formula  space group  system  theory  remark  result  lab value
MgZn3O4  Cm  -1.2% biaxial strain in the (100) plane  MACE-MPA-0 (machine-learned potential)  without LO-TO splitting  highest zone-center phonon frequency 522 cm⁻¹  -
La6AlPb  P4/mmm  -  PBE  -  bulk modulus 41 GPa  -
orthorhombic BaPbZr₂O₆  Pmm2  +3% biaxial strain in the (001) plane  HSE06@PBE  -  calculated band gap 4.59 eV  -
W₂MoS₅Se  -  freestanding sheet  WC  doubtful  ionization potential 5.87 eV  -
tetragonal Ca₂TiZrO₆  P4/mmm  -  PBEsol  -  mean electron effective mass 0.58 electron masses  -
monoclinic GeSi₂O₆  C2  +1% uniaxial strain along [100]  LDA  doubtful: it includes the strain energy of another functional's geometry  energy relative to the unstrained cell 1.881 meV/atom  -
hexagonal ZnS  -  -1.5% uniaxial strain along [1-100]  PET-OMAD-S (machine-learned potential)  -  volume 19.1 Å³ per atom  unstrained ZnS (P63mc): volume = 19.81 Å³/atom (diffraction)
alpha-SnO  -  -  LDA  -  lowest optical phonon at the zone centre (negative if imaginary) 118.2 cm⁻¹  -
cubic ZrVMnOs  F4̄3m  -  SevenNet-0 (machine-learned potential)  -  volume 15.3 Å³ per atom  -
monoclinic Mn₃SnP₄O₁₆  Pm  -  PBE+U  -  formation energy -2.46 eV per atom  -
cubic MnS₂  Pa3̄  -  r2SCAN  -  net magnetic moment 0.33 μB per atom  -
tetragonal HfGeO₄  P4̄m2  -  r2SCAN  doubtful  hole mass (harmonic mean over directions) 1.636 m_e  -
trigonal PdCu₂  P3̄m1  -  PBEsol  -  resistivity times mean free path, ρλ (along c) 10.55 10⁻¹⁶ Ω m²  -
SnGeSb4Se4Te4  -  sheet  PBEsol  doubtful  electron affinity 4.67 eV  -
MoSe₂  -  freestanding sheet  HSE06  -  electron affinity 3.51 eV  -
tetragonal KNaTa₂O₆  P4/mmm  -  PBEsol  -  shear modulus (Hill average) 120.2 GPa; Young's modulus (Hill average) 301.6 GPa; elastic constant C11 461.0 GPa; elastic constant C12 77.92 GPa; elastic constant C13 75.12 GPa  -